First-principles data

We ran N12 on La2AsSe (P4/mmm, tetragonal) and found that its bulk modulus is 70 GPa.
We ran DFT-HSE06 on MoV (Cmm2, orthorhombic) and found that its electronic DOS in a window of about ±0.2 eV centered on the Fermi energy is 0.689 states/eV per atom.
When MgLi2GeTe4 (I-4, tetragonal) is calculated with DFT-r2SCAN, the cell volume per atom is 32 Å³/atom.
We ran DFT-r2SCAN on MgTlSb (P4/nmm) and found that its lowest zone-center optical phonon frequency (negative if imaginary) is 38.11 cm-1.
We ran PBEsol+D3(BJ) on CuAuAgSbSe4 (P222, orthorhombic) and found that its cell volume per atom is 21 Å³/atom.
We ran DFT-PBEsol on Sn3Si6C (Imm2, orthorhombic) (at p = 2 GPa) and found that its lowest zone-center optical phonon frequency (negative if imaginary) is 51.08 cm-1.
We ran PET-OMAD-S (machine-learned potential) on boron subarsenide (B6As) and found that its formation energy from the elements is -0.2 eV/atom.
We ran MACE-MPA-0 (machine-learned potential) on SnCaAgNaS4 (I-4, tetragonal) and found that its Voigt–Reuss–Hill shear modulus is 9.21 GPa, its VRH-averaged elastic modulus E is 25.43 GPa, its elastic modulus C11 is 46.82 GPa, its elastic modulus C12 is 35.11 GPa, its elastic modulus C13 is 31.47 GPa and its elastic modulus C33 is 36.43 GPa.
Measurements on unstrained Pt3In (Pm-3m) find a volume of 15.86 Å³/atom (diffraction). When L12 Pt3In (Pm-3m) (-0.8% biaxial strain in the (111) plane) is calculated with r2SCAN-L, the cell volume per atom is 16 Å³/atom.
When Rb2CsAt3 (P-3m1, trigonal) (-0.5% equibiaxial strain in (0001)) is calculated with DFT-PBEsol, the static εr is 6.
We ran DFT-HSE06 on Sn6Cu3Ni2Co (R-3, rhombohedral) and found that its electronic DOS in a window of about ±0.4 eV centered on the Fermi energy is 0.373 states/eV per atom and its maximum phonon frequency at Γ (simulation cell) is 238.2 cm-1.
We ran DFT-HSE06 on CdHe2HfF6 (Fm-3m, cubic) (with the lattice vectors of CdHe2TiF6) and found that its computed min. direct gap is 9.717 eV.
When ZnYNS (R-3m, rhombohedral) is calculated with r2SCAN+D3(BJ) (remark: without LO-TO splitting), the highest-frequency Γ mode without LO–TO splitting is 475 cm-1.
We ran DFT-r2SCAN on SnSe2 (I-42d, tetragonal) (uniaxial strain ε = -3% along [110]) and found that its lowest zone-center optical phonon frequency (negative if imaginary) is 42.40 cm-1.
We ran PET-OMat-S (machine-learned potential) on Ru3CdSiGe (I4/mmm) and found that its formation energy from the elements is -0.2 eV/atom.
When InScK2O4 (P2/m, monoclinic) (with the lattice vectors of K2TlInO4) is calculated with DFT-HSE06, the computed band gap is 4.0 eV.